Calculated properties

berthierite (FeSb₂S₄) [Pnma] by HSE06 hybrid DFT -> energy of formation -0.41 eV per atom [expt.: formation enthalpy = -256.2 kJ/mol, or -0.3793 eV/atom (298.15 K, critical compilation of equilibrium and calorimetric data)]
ZnB₁₂O₂₄H₁₀ [P2₁/c] by rev-vdW-DF2 -> volume 8.9 Å³ per atom [expt.: volume = 8.94 Å³/atom (296 K, diffraction)]
EuBa₂SbO₆ [Fm3̄m] by r2SCAN meta-GGA -> calculated least direct gap 0.52 eV
CsTi3Bi5 [P6/mmm] by r2SCAN meta-GGA -> cohesive energy 3.29 eV per atom
TiCu₃LiS₄ [P4̄3m] by BLYP -> lattice constant a 5.631 Å [expt.: a = 5.506 Å (single crystal, 293 K, single-crystal X-ray diffraction)]
orthorhombic perovskite InLaO₃, on the r2SCAN structure by HSE06 hybrid DFT -> calculated band gap 4.31 eV
phenakite-type BeLi₂F₄ by SCAN -> volume 10.6 Å³ per atom [expt.: volume = 10.82 Å³/atom (diffraction)]
AuNb₃ [Pm3̄n] by LAK -> lattice constant a 5.288 Å [expt.: a = 5.21 Å (A15)]
AuYGe [P6₃mc] by DFT (PBE) -> volume 21.2 Å³ per atom [expt.: volume = 20.52 Å³/atom (diffraction)]
Cu₃Ba₂NaS₅ [C2/m] by r2SCAN+D3 -> volume 20.9 Å³ per atom [expt.: volume = 21.35 Å³/atom (293 K, diffraction)]
monoclinic NaSbS₂ [C2/c] by r2SCAN meta-GGA -> volume 24.4 Å³ per atom [expt.: NaSbS2 (P-1): volume = 23.95 Å³/atom (diffraction)]
Mo₂BC [Cmcm] by rev-vdW-DF2 -> elastic constant C33 568 GPa, elastic constant C44 171 GPa, elastic constant C66 178 GPa